Computed values

disilicon carbide (Si2C) [No. 141]
functional: GGA-PBEsol
volume: 12.9 Å³/atom

AuIn [No. 194]
functional: HSEsol
volume: 21.7 Å³/atom

Al5CuPt2 [No. 65]
functional: MACE-MPA-0 (machine-learned potential)
volume: 14.9 Å³/atom

SrPdGa4 [Cmcm]
functional: GGA-PBEsol
volume: 19.1 Å³/atom

AgCuW [No. 107]
functional: SevenNet-l3i5 (machine-learned potential)
volume: 15.1 Å³/atom

ceria (CeO2) [No. 225]
functional: SevenNet-l3i5+D3(BJ) (machine-learned potential)
volume: 13.4 Å³/atom
experimental value: volume = 13.20 Å³/atom (diffraction)

sodium hexafluorotitanate (Na2TiF6) [No. 162]
functional: MS1
volume: 13.0 Å³/atom
experimental value: Na2TiF6 (P-3m1): volume = 13.93 Å³/atom (diffraction)

RhTa4 [No. 87]
functional: r²SCAN
volume: 17.1 Å³/atom

IrRh3Ta12 [No. 202]
functional: GGA-PBEsol
volume: 16.7 Å³/atom

Ta3Ge2 [P4/mbm]
functional: r²SCAN
volume: 16.5 Å³/atom

N4NbTa2V [No. 187]
functional: SevenNet-0 (machine-learned potential)
volume: 10.6 Å³/atom

In4S3Se5 [No. 8]
functional: DFT-LDA
volume: 23.5 Å³/atom

PdNiCu4 [P4/mmm]
functional: EAM (force field)
remark: doubtful: it relaxed to a cell whose proportions differ from the given one's by over 8%
volume: 12.3 Å³/atom

Fr9Bi2Sb [Immm]
functional: HSE
volume: 54.8 Å³/atom

Cd5HgS3SeTe2 [No. 8]
functional: Stillinger-Weber (force field)
volume: 28.1 Å³/atom

Cd2S2Se3Zn3 [No. 8]
functional: GGA-PBEsol
volume: 23.3 Å³/atom

InGaS2 [Cm]
functional: rev-vdW-DF2
remark: doubtful: it relaxed to a cell whose proportions differ from the given one's by over 8%
volume: 22.2 Å³/atom

strontium hexafluorogermanate (SrGeF6) [No. 225]
functional: GGA-PBEsol
volume: 18.5 Å³/atom

TiMo8 [I4/mmm]
functional: r2SCAN+SOC
volume: 15.6 Å³/atom

Ba4Ni7PtP12 [P-1]
functional: PET-OMat-S (machine-learned potential)
volume: 20.5 Å³/atom

HfMgSb [No. 69]
functional: HSE
volume: 23.0 Å³/atom

BrO3Tl [No. 160]
functional: BEEF-vdW
volume: 20.9 Å³/atom

CaIr2Ti2 [No. 139]
functional: GGA-PBEsol
volume: 19.0 Å³/atom

Ba2IrAu [R3m]
functional: r²SCAN
volume: 38.8 Å³/atom

AlGa3Mn16Ti4 [No. 215]
functional: GGA-PBEsol
volume: 11.9 Å³/atom

Br4Cl2TeTl2 [No. 12]
functional: HSE
volume: 34.4 Å³/atom

CGaZr2 [No. 166]
functional: r²SCAN
volume: 16.9 Å³/atom

Rh3Ti2Y [No. 123]
functional: r²SCAN
volume: 16.5 Å³/atom

WOs2Sn [P4/mmm]
functional: GGA-PBEsol
volume: 15.8 Å³/atom

LaLu3Ni4Sn2 [Amm2]
functional: GGA-PBEsol
volume: 18.9 Å³/atom

Bi2Br2Ca2Se3Te [No. 8]
functional: PET-OMat-S+D3(BJ) (machine-learned potential)
volume: 30.8 Å³/atom

Al2Pt5Zn [No. 65]
functional: PET-OMAD-S (machine-learned potential)
volume: 14.3 Å³/atom